{"formula": "BaPdSe3", "sg": "P63/mmc", "xc": "PBEsol+DMFT", "largest lasting moment of a d shell in the paramagnet [μB]": 0.000, "largest instantaneous moment of a d shell [μB]": 0.881, "mass enhancement of the quasiparticles": 1.011}
{"formula": "C9H9ClO3", "sg": "P2_1, no. 4", "case": "under an applied pressure of 1.5 GPa", "xc": "RS-DDH", "computed band gap [eV]": 5.70}
{"formula": "Ti9O17", "sg": "P-1", "measured": "volume = 10.45 Å³/atom (diffraction)", "xc": "HSE06", "remark": "doubtful: the cell isn't fully relaxed", "volume [Å³ per atom]": 10.4}
{"formula": "niobium(IV) selenide", "sg": "P6_3mc, no. 186", "case": "uniaxial strain ε = -1% along [11-20]", "xc": "rev-vdW-DF2", "density of states within about 0.4 eV of the Fermi level [states/eV per atom]": 0.740, "energy relative to the unstrained cell [meV/atom]": 0.910, "uniaxial stress, positive in tension [GPa]": -1.299}
{"formula": "AlIn2N2P", "sg": "P3m1, no. 156", "xc": "GAM", "density of states within about 0.4 eV of the Fermi level [states/eV per atom]": 0.045}
{"formula": "Co2RuTa", "sg": "P4/mmm, no. 123", "case": "uniaxial strain ε = +1.2% along [100]", "xc": "r2SCAN", "volume [Å³ per atom]": 12.7}
{"formula": "YOBr", "sg": "R-3m", "xc": "HSE06+D3", "bulk modulus [GPa]": 33}
{"formula": "C8H18N2O4", "sg": "C2/m", "case": "at 1.5 GPa", "measured": "C8H18N2O4 (C2/m): a = 13.17, b = 7.182, c = 5.798 Å (single crystal, 298 K, single-crystal X-ray diffraction, on the paper's own axes)", "xc": "r2SCAN+D3(BJ)", "remark": "doubtful: two programs disagree under rVV10", "lattice constant b [Å]": 6.456}
{"formula": "nickel tungsten oxide", "sg": "P2/c, no. 13", "case": "+1% equibiaxial strain in (010)", "xc": "HSE06", "onset of strong absorption (10 per μm) [eV]": 4.495, "reflectance at 589 nm [%]": 16.34, "refractive index at 589 nm": 2.357, "extinction coefficient at 589 nm": 0.000, "refractive index at 193 nm": 2.325, "extinction coefficient at 193 nm": 1.380}
{"formula": "BaMgCu", "sg": "P4/nmm", "xc": "PBEsol", "elastic constant C33 [GPa]": 18.59, "elastic constant C44 [GPa]": 12.59, "Poisson's ratio (Hill average)": 0.265, "longitudinal speed of sound in a polycrystal [km/s]": 2.791, "transverse speed of sound in a polycrystal [km/s]": 1.577, "elastic Debye temperature [K]": 171.4}
{"formula": "orthorhombic barium silicide", "sg": "Pnma, no. 62", "case": "+3.6% equibiaxial strain in (100)", "measured": "unstrained BaSi2 (Pnma): volume = 29.03 Å³/atom (diffraction)", "xc": "PBEsol", "volume [Å³ per atom]": 29.3}
{"formula": "C6Al2Cl10N2S4", "sg": "P-1, no. 2", "case": "under an applied pressure of 1 GPa", "measured": "C6Al2Cl10N2S4 (P-1) at ambient pressure: volume = 22.63 Å³/atom (293 K, diffraction)", "xc": "rVV10", "volume [Å³ per atom]": 20.5}
{"formula": "β-MnO2", "sg": "P42/mnm", "case": "+1.5% biaxial strain in the (001) plane", "measured": "unstrained MnO2 (pyrolusite, P42/mnm): band gap = 0.25 eV", "xc": "SCAN", "computed smallest direct gap [eV]": 0.473}
{"formula": "Bi2OS2", "sg": "P4/nmm", "xc": "MACE-MPA-0+D3(BJ) (machine-learned potential)", "elastic constant C44 [GPa]": 16.44, "Poisson's ratio (Hill average)": 0.326}
{"formula": "scandium sesquitelluride", "sg": "Fddd, no. 70", "measured": "volume = 29.41 Å³/atom (298 K, diffraction)", "xc": "GAM", "volume [Å³ per atom]": 32.2}
{"formula": "CN", "sg": "P6_3mc, no. 186", "xc": "MS-PBEl", "density of states within about 0.2 eV of the Fermi level [states/eV per atom]": 0.405, "mean Fermi velocity [10⁵ m/s]": 5.565, "energy relative to the Pnnm structure [meV/atom]": 1799}
{"formula": "PtPdSc2", "sg": "P4/mmm, no. 123", "xc": "r2SCAN", "energy of formation [eV per atom]": -1.14}
{"formula": "Pd2Ba3P4", "sg": "C2/m, no. 12", "xc": "PET-OMat-S (machine-learned potential)", "bulk modulus [GPa]": 63}
{"formula": "RhFeBaO6", "sg": "P312, no. 149", "xc": "r2SCAN", "largest spin moment on one atom [μB]": 2.196}
{"formula": "HgAsSb", "sg": "P3m1, no. 156", "case": "-1% equibiaxial strain in (0001)", "xc": "HSE06", "remark": "doubtful", "energy relative to the unstrained cell [meV/atom]": 1.777}
{"formula": "Pd7Ta", "sg": "Fm-3m, no. 225", "xc": "MS2", "remark": "doubtful: it includes the strain energy of another functional's geometry", "energy of formation [eV per atom]": -0.26}
{"formula": "Ag3NaFr4S4", "sg": "C2/m, no. 12", "case": "under an applied pressure of 2 GPa", "xc": "r2SCAN", "lattice constant a [Å]": 15.41, "lattice constant b [Å]": 6.941, "lattice constant c [Å]": 8.544, "density [g/cm³]": 5.852, "mean distance to the nearest neighbour [Å]": 2.751, "shortest distance from Fr to its first shell of neighbours [Å]": 3.480}
{"formula": "CrBaS2", "sg": "P4/nmm, no. 129", "case": "-3% equibiaxial strain in (001)", "xc": "r2SCAN+SOC", "density of states within about 0.2 eV of the Fermi level [states/eV per atom]": 0.107, "largest spin moment on one atom [μB]": 3.589, "largest orbital moment on one atom, in size [μB]": 0.018}
{"formula": "Co2PdRu2Mn", "sg": "P4mm, no. 99", "case": "using the MnFe2PdCo2 cell parameters", "xc": "HSE06", "density of states within about 0.2 eV of the Fermi level [states/eV per atom]": 0.341, "spin polarisation near the Fermi level [%]": -25.52, "largest spin moment on one atom [μB]": 3.833}